First-principles data

Q: What does r2SCAN give for Hf4CN2 (C2/m)?
A: The ρ is 13.19 g/cm^3, the formation energy with respect to competing phases is 102 meV atom⁻¹, the cohesive energy is 7.47 eV per atom and the density of states at the Fermi level is 0.25 per eV per atom.

In experiments on ZnO (P63mc), the volume is 11.80 Å³/atom (diffraction).
Task: estimate the r2SCAN+rVV10 result for B1 ZnO.
Answer: cell volume per atom 10 Å^3/atom

Task: estimate the r2SCAN+rVV10 result for the (101̄) surface plane of raspite (PbWO₄).
Answer: γ_surf 0.6 J m⁻²

Task: estimate the r2SCANh result for triclinic Li₃AgNb₈O₂₂ (No. 1).
Answer: E_form -2.7 eV per atom

Q: What does the study of doping limits (r2SCAN, against HSE06's band edges) give for tetragonal LiAgO (No. 139)?
A: The E_CBM − E_pin for n-type doping is 0.49 eV and the p-type doping limit relative to the valence band maximum is 0.53 eV.

Q: What does r2SCAN+rVV10 give for tetragonal Eu₂CdZn (No. 123)?
A: The E_form is -0.3 eV per atom.

Q: What does r2SCAN+rVV10 give for tetragonal AgCuHgSnTe₄ (No. 82)?
A: The shear modulus of elasticity is 16 GPa and the Young's modulus is 44 GPa.

Q: What does r2SCAN give for tetragonal TbMgGa₃ (No. 119)?
A: The shear modulus of elasticity is 31 GPa and the Young's modulus is 81 GPa.

Q: What does the study of a defect in HSE06 (on r2SCAN's structures) give for F on the O site (F_{O}) in monoclinic NaV₃O₈ (No. 11)?
A: The E_C − E_D of the dopant (HSE06) is 1.15 eV and the deepest defect energy level above the VBM or below the CBM, whichever is closer (DFT-HSE06) is 1.15 eV.

Task: estimate the r2SCAN result for the (011) surface plane of orthorhombic MgIr₃ (No. 44).
Answer: γ_surf 2.4 J m⁻²

Task: estimate the r2SCAN result for DyMgAg (P-62m).
Answer: E_form -0.3 eV per atom

Q: What does r2SCAN give for V₄AlC₃ MAX phase?
A: The particle elongation (Gibbs–Wulff construction) is 1.21, the equilibrium crystal shape (ECS) flatness is 1, the surface area fraction of the dominant form on the equilibrium crystal shape is 43 %, the mean surface energy of the equilibrium morphology is 2.359 J m⁻², the formation energy E_f of 5 nm NPs is -0.407 eV per atom and the sphericity of the Wulff shape is 0.92.

Task: estimate the r2SCAN+U, scaled to measurement result for trigonal CaMg₂N₂ (No. 164) (remark: relaxed in a mixed state, so perhaps too high).
Answer: r2SCAN+U-derived photon energy of Mn(II) emission 1.76 eV

Q: What does r2SCAN give for the (202̄3) surface plane of hexagonal CePdAs (No. 194)?
A: The γ_surf is 1.2 J m⁻².

Q: What does r2SCAN give for Na3Pt4Ge4 (I-43m)?
A: The theoretical electronic band gap is 0.0 eV.

Task: estimate the r2SCAN, against HSE06's band edges result for Rh on the Si site (Rh_{Si}) in 6H-SiC (No. 186).
Answer: donor level below the CBM 1.08 eV, acceptor charge transition level referenced to the VBM 2.34 eV and depth of the defect's deepest level from the nearer band edge 1.08 eV